Simulation summary

Compound & Symmetry & Theory & Result & measured \\
\hline
tetragonal Si3Ti5 & I4/mcm & r2SCAN meta-GGA & maximum sphere-projected spin moment 0.43 μ_B; energy change from the most favourable altermagnetic order to the most favourable competing order -13 meV per magnetic atom & - \\
rhombohedral Bi3CeS8Tl4 & R-3m & r2SCAN+rVV10 & maximum sphere-projected spin moment 0.97 μ_B & - \\
orthorhombic Ba2Cr3La3O15Ti2 & Cmmm & r2SCAN+U & maximum sphere-projected spin moment 2.33 μ_B & - \\
orthorhombic Mn3Si & Pmm2 & r2SCAN meta-GGA & maximum sphere-projected spin moment 3.35 μ_B & Mn3Si (Heusler type, Fm-3m): ordered moment 2 μB (for Mn, Mn I site, approximate) \\
Mn2PdPt & I4/mmm & r2SCAN meta-GGA & maximum sphere-projected spin moment 4.08 μ_B & Mn2PdPt (alloy, P4/mmm): ordered moment 4.09 μB (for Mn, 296 K, neutron powder diffraction) \\
tetragonal CoGeSr & P4/nmm & r2SCAN+rVV10 & maximum sphere-projected spin moment 1.38 μ_B & - \\
trigonal Mn2O9Sr3Zr & P-3m1 & r2SCAN+U & maximum sphere-projected spin moment 2.53 μ_B & - \\
monoclinic In3ScY6 & P2_1/m & r2SCAN meta-GGA & maximum sphere-projected spin moment 0.74 μ_B & - \\
rhombohedral Ba4CoI2O12 & R-3m & r2SCAN meta-GGA & maximum sphere-projected spin moment 2.56 μ_B & - \\
monoclinic Li3NpS4 & P2/c & r2SCAN meta-GGA & maximum sphere-projected spin moment 2.35 μ_B & - \\
rhombohedral Ba2O6ScW & R-3m & r2SCAN+U & maximum sphere-projected spin moment 0.43 μ_B & - \\
Mn4Fe3Ga2 & P-1 & r2SCAN meta-GGA & maximum sphere-projected spin moment 3.53 μ_B & - \\